Calculated properties

According to r2SCANh, a neutral Ge vacancy (site 3 of 5) in Ge5SiN8 (Pm) (28-atom cell) has a calculated largest gap near EF of 1.137 eV, a calculated E_gap (HOMO-LUMO) of 0.683 eV, a total spin magnetic moment of the cell of 4 μ_B and a maximum atom-resolved spin moment of 0.632 μ_B.
According to mBJ, zinc blende AlP has a calculated largest gap near EF of 2.457 eV and a calculated E_gap (HOMO-LUMO) of 2.457 eV. Measurements on it find a band gap of 2.45 eV (300 K, indirect absorption edge).
According to LDA, a neutral Mg-on-Zn antisite defect in ordered Mg0.75Zn0.25O (Cmmm, No. 65) (-1% biaxial strain in the (001) plane (cubic {110}), 32-atom supercell) has a calculated largest gap near EF of 3.699 eV and a calculated E_gap (HOMO-LUMO) of 3.699 eV.
According to r2SCAN+rVV10, BiSi2NbO8 (I-4m2) has a calculated largest gap near EF of 1.274 eV and a calculated E_gap (HOMO-LUMO) of 1.274 eV.
According to r²SCAN, substitutional In on the Sn site (site 3 of 4) in ordered SnS0.75Se1.25 (P1, No. 1) (substituted fraction x = 1/8) has a calculated largest gap near EF of 0.985 eV and a calculated E_gap (HOMO-LUMO) of 0.000 eV.
At the HSE03 level, a neutral Si-on-Ge antisite defect (next to 3 Ge and 1 Si) in ordered Si0.5Ge0.5 (P-6m2, No. 187) (supercell size: 32 atoms) shows a calculated largest gap near EF of 0.606 eV and a calculated E_gap (HOMO-LUMO) of 0.606 eV. Experiment gives Si0.5Ge0.5 (alloy, amorphous) an optical gap of 1.43 eV (film, hydrogenated a-Si,Ge:H, about 50 at.% Ge, magnetron sputtered, Tauc plot).
According to GGA-PBEsol, Al3O6Sc (P-3m1, No. 164) has a calculated largest gap near EF of 4.114 eV and a calculated E_gap (HOMO-LUMO) of 4.114 eV.
According to HSE06@PBE, a neutral O vacancy (site 3 of 3) in theta-Al2O3 (C2/m) (30-atom cell) has a calculated largest gap near EF of 4.595 eV and a calculated E_gap (HOMO-LUMO) of 4.595 eV. In experiments on undoped Al2O3 (θ, C2/m), the band gap is 7.4 eV.
According to HSE, TiSi2O6 (C2) has a calculated largest gap near EF of 5.936 eV and a calculated E_gap (HOMO-LUMO) of 5.936 eV.
At the PBE0 level, Rh2O3(II)-type In2O3 shows a calculated largest gap near EF of 3.194 eV and a calculated E_gap (HOMO-LUMO) of 3.194 eV. When In2O3 (cubic, Ia-3) is measured, the band gap is 2.6 eV (indirect, forbidden).
At the LDA level, substitutional Bi on the Mo site in ordered W0.5Mo0.5S0.5Te1.5 (P3m1, No. 156) (substituted fraction x = 1/4) shows a calculated largest gap near EF of 0.333 eV and a calculated E_gap (HOMO-LUMO) of 0.000 eV.
According to r2SCAN+rVV10, a neutral Sn self-interstitial in S4Se2Sn2Zr (P3m1, No. 156) (supercell size: 36 atoms) has a calculated largest gap near EF of 0.377 eV and a calculated E_gap (HOMO-LUMO) of 0.000 eV.
According to HSE, ordered Mg0.25Zn0.75O (P3m1, No. 156) has a calculated largest gap near EF of 2.821 eV and a calculated E_gap (HOMO-LUMO) of 2.821 eV. Experiment gives Mg0.25Zn0.75O (alloy, P63mc) a band gap of 3.83 eV (film, optical absorption).
According to MS2, a neutral In-on-Cd antisite defect in AlCdInO4 (R3m, No. 160) (supercell size: 28 atoms) has a calculated largest gap near EF of 0.955 eV and a calculated E_gap (HOMO-LUMO) of 0.000 eV.
According to r²SCAN, a neutral Pt-on-Ti antisite defect in ordered Zr0.5Ti0.5PtSn (R3m, No. 160) (supercell size: 24 atoms) has a calculated largest gap near EF of 0.577 eV and a calculated E_gap (HOMO-LUMO) of 0.000 eV.
At the PBEsol+D3(BJ) level, MgZnO2 (R3m) shows a calculated largest gap near EF of 1.751 eV and a calculated E_gap (HOMO-LUMO) of 1.751 eV. Experiment gives MgZnO2 (alloy, P63mc) a band gap of 4.5 eV (film).
According to PBE+D3, ordered Al0.75Ga0.25P (P-43m, No. 215) has a calculated largest gap near EF of 1.665 eV and a calculated E_gap (HOMO-LUMO) of 1.665 eV.
According to revTPSS, GeHfO8Zr2 (I-4, No. 82) has a calculated largest gap near EF of 4.367 eV and a calculated E_gap (HOMO-LUMO) of 4.367 eV.
At the GGA-PBE level, a neutral Ge vacancy defect in GeN2Zn (R3m, No. 160) (-0.8% biaxial strain in the (0001) plane of the ordered structure, 28-atom supercell) (remark: doubtful: the moment doesn't fit the electron count, so bands are partly filled on this k-mesh) shows a calculated largest gap near EF of 0.468 eV and a calculated E_gap (HOMO-LUMO) of 0.000 eV. Measurements on undoped GeN2Zn (orthorhombic, Pna21) find a band gap of 3.3 eV (direct).
At the r²SCAN level, C4Si3Ti (P3m1, No. 156) shows a calculated largest gap near EF of 1.202 eV and a calculated E_gap (HOMO-LUMO) of 1.202 eV.
According to LDA, Sn3ZnO4 (Pmm2) has a calculated largest gap near EF of 0.589 eV and a calculated E_gap (HOMO-LUMO) of 0.589 eV.
At the PBEsol0 level, delafossite CuLaO2 shows a calculated largest gap near EF of 4.643 eV and a calculated E_gap (HOMO-LUMO) of 4.643 eV.
At the GGA-PBEsol level, substitutional I on the S site (6-fold site) in a sheet of S3Sb2 (in-plane strain εxx = εyy = -0.5%, 3.7% I) shows a calculated largest gap near EF of 0.724 eV and a calculated E_gap (HOMO-LUMO) of 0.000 eV.
At the vdW-DF level, a neutral Zn-on-Cd antisite defect (site 2 of 2) in ordered Cd0.4Zn0.6S0.8Se0.2 (Cm, No. 8) (supercell size: 30 atoms) shows a calculated largest gap near EF of 1.475 eV and a calculated E_gap (HOMO-LUMO) of 1.475 eV.